## rock-salt AsY
revTPSS results
volume: 24.3 Å³ per atom
measured: volume 24.21 Å³/atom (diffraction)

## HfO8Ti2Zr in Pm
GLLB-SC results
remark: doubtful
hole mass (harmonic mean over directions): 3.656 m_e

## C2Ge2PbSi3 in P3m1, under 4 GPa
GFN1-xTB (tight binding) results
calculated band gap: 0.00 eV

## PbSe2Ta in P-6m2
r2SCAN results
density of states within about 0.2 eV of the Fermi level: 0.416 states/eV per atom
mean Fermi velocity: 5.310 10⁵ m/s

## Fe2GeS2Se in Pc, -2.4% strain along [001], no Poisson relaxation
AM05 results
remark: doubtful
hole mass (harmonic mean over directions): 0.532 m_e

## Sr2TiSnO6 in Fm-3m, -1% biaxial strain in the (001) plane
PBEsol results
density: 5.857 g/cm³
mean distance to the nearest neighbour: 2.112 Å
shortest distance from Sn to its first shell of neighbours: 2.014 Å
longest distance from Sn to its first shell of neighbours: 2.044 Å
strain normal to the (001) plane: 0.619 %

## HfTi2VO8 in Cm, +3% biaxial strain in the (001) plane
PBE results
lattice constant a: 12.81 Å
lattice constant b: 3.953 Å
lattice constant c: 6.553 Å
density: 4.752 g/cm³
mean distance to the nearest neighbour: 1.900 Å
shortest distance from Hf to its first shell of neighbours: 2.011 Å

## AlTb3 in Pm-3m
rSCAN results
calculated band gap: 0.00 eV

## Pb2ZrTiO6 in Amm2, +2.25% biaxial strain in the (001) plane
PBE results
hole mass (harmonic mean over directions): 0.611 m_e

## O3PbZr in Amm2, under uniaxial strain of -0.75% in the [010] direction
PBEsol results
longest distance from Pb to its first shell of neighbours: 2.641 Å
mean transverse strain: 0.258 %

## HfZrSiGeO8 in I-4m2, +3.6% biaxial strain in the (001) plane
PBE results
mean electron mass: 2.54 electron masses

## CHf2N in R-3m, +1% biaxial strain parallel to (0001)
PBEsol results
lattice constant a: 3.254 Å
lattice constant c: 31.30 Å
density: 13.29 g/cm³
mean distance to the nearest neighbour: 2.264 Å
shortest distance from C to its first shell of neighbours: 2.257 Å
longest distance from C to its first shell of neighbours: 2.312 Å

## Cu3PS4 in Pmn21, +2.25% shear strain between [100] and [001]
PBEsol results
lowest optical phonon at the zone centre (negative if imaginary): 65.72 cm⁻¹

## Bi2ScAlO6 in P4/mmm
PBE results
mean electron mass: 0.17 electron masses

## cubic SrTiO3 in Pm-3m, at 4.5 GPa
PBEsol results
lattice constant a: 3.866 Å
density: 5.273 g/cm³
mean distance to the nearest neighbour: 2.093 Å
shortest distance from Ti to its first shell of neighbours: 1.933 Å
longest distance from Ti to its first shell of neighbours: 1.933 Å
change in volume: -2.282 %
measured: SrTiO3 (Pm-3m) at ambient pressure: density 5.13 g/cm³ (synthetic); SrTiO3 (perovskite, Pm-3m) at ambient pressure: a = 3.905 Å (298 K, cubic or pseudocubic cell)

## NV in F-43m
r2SCAN results
density of states within about 0.2 eV of the Fermi level: 0.999 states/eV per atom
mean Fermi velocity: 2.548 10⁵ m/s

## MnMo in Cmmm
LAK results
remark: doubtful
net moment: 1.16 μB per atom

## AsSn4 in I4/mmm, cell parameters taken from Bi4As
LAK results
calculated band gap: 0.00 eV

## SrBiO2Cl in Cmcm
PET-MAD-S 1.6 (machine-learned potential) results
lowest optical phonon at the zone centre (negative if imaginary): 80.32 cm⁻¹

## CaF4Mg in Cmmm, under uniaxial strain of +1.2% in the [100] direction
LDA results
energy relative to the unstrained cell: 0.625 meV/atom
uniaxial stress, positive in tension: 1.712 GPa

## As2Sb2Se3Te3 in Pm, under uniaxial strain of -1.2% in the [100] direction
HSE06@PBE results
remark: doubtful: the step to a band edge, which was taken from another method's bands, may not hold here
calculated band gap: 0.48 eV

## cubic perovskite KNbO3
LAK results
remark: without LO-TO splitting
top optical phonon: 479 cm⁻¹
measured: highest zone-centre phonon 826 cm⁻¹ (cubic, 710 K, LO3 mode, IR reflectance)

## AuPt2 in P-3m1
EAM (force field) results
remark: without LO-TO splitting
top optical phonon: 130 cm⁻¹

## Cr3Na4O8V in C2/m
PBE+U results
largest spin moment on one atom: 2.940 μB